DFT results

crystal  space group  case  expt.  functional  result
Re-Os-Pt-Ag compound ReOsPt₂Ag₂  P2/m, No. 10  -  -  r2SCAN meta-GGA  density 17.61 g/cc; energy above the lowest-energy combination of other phases 40 meV atom⁻¹; atomization energy per atom 5.53 eV per atom; Fermi-level density of states 0.59 per eV per atom
KB₃CN₂  Cmcm, No. 63  -  -  r2SCAN meta-GGA  magnetic moment 0.00 μB/atom
MoFe6Sb4  I4mm  -  -  r2SCAN meta-GGA  cell volume per atom 18.3 A^3/atom
La2Y68Hf3Mo11O144  P-1  -  -  r2SCAN meta-GGA  density 5.50 g/cc; energy above the lowest-energy combination of other phases 7 meV atom⁻¹
In₂SiS₃  P1̄, No. 2  -  -  r2SCAN+rVV10  shear modulus of elasticity 9 GPa; Young's modulus of elasticity 23 GPa
Pd5S  I4/m  -  -  r2SCAN meta-GGA  cell volume per atom 15.7 A^3/atom
tantalum tin nitride (Ta₉Sn₃N₄)  P3̄1m, No. 162  -  -  DFT (PBEsol)  cell volume per atom 15.6 A^3/atom
delafossite CuScO₂  R3̄m, No. 166  -  optical gap = 3.88 eV (3-layer polytype, powder, UV-vis absorption spectra)  HSE06 hybrid DFT  theoretical band-gap energy 3.63 eV
fcc Zr  -  -  Zr (Im-3m): volume = 23.72 Å³/atom (diffraction)  r2SCAN meta-GGA  cell volume per atom 23.3 A^3/atom
Co-Cu-Be compound CoCu₃Be₈  R3m, No. 160  (0001)-oriented surface, slab: large  -  r2SCAN meta-GGA  chlorine adsorption energy calculated with the r²SCAN functional -1.75 eV; adsorption energy of OH calculated with the r²SCAN functional -1.94 eV; difference in adsorption energy (Cl minus OH) at the r2SCAN level 0.18 eV
Ti16V7SiO40  P-1  -  -  r2SCAN+U  largest site-resolved magnetic moment 2.08 Bohr magnetons; saturation magnetization 0.40 T; energy by which FM order is favored over the best competing order 1 meV per magnetic atom
magnesium zinc oxide (MgZnO₂)  P2/m, No. 10  -  Mg0.5Zn0.5O (alloy): band gap = 4.5 eV (film)  HSE06 hybrid DFT  theoretical band-gap energy 3.67 eV
Th-Cu-Au compound Th₂CuAu₃  P6/mmm, No. 191  -  -  DFT (PBEsol)  magnetic moment 0.00 μB/atom
yttrium hafnium nitride (Y₁₂Hf₁₅N₂₈)  R3̄, No. 148  -  -  r2SCAN meta-GGA  magnetic moment 0.00 μB/atom
Ni2B  Cmce  -  Ni2B (I4/mcm): band gap = 0 eV (metallic, no gap)  r2SCAN meta-GGA  theoretical band-gap energy 0.00 eV
zinc hafnium nitride (Zn₁₉Hf₂₀N₄₀)  Cm, No. 8  -  -  r2SCAN meta-GGA  theoretical band-gap energy 0.00 eV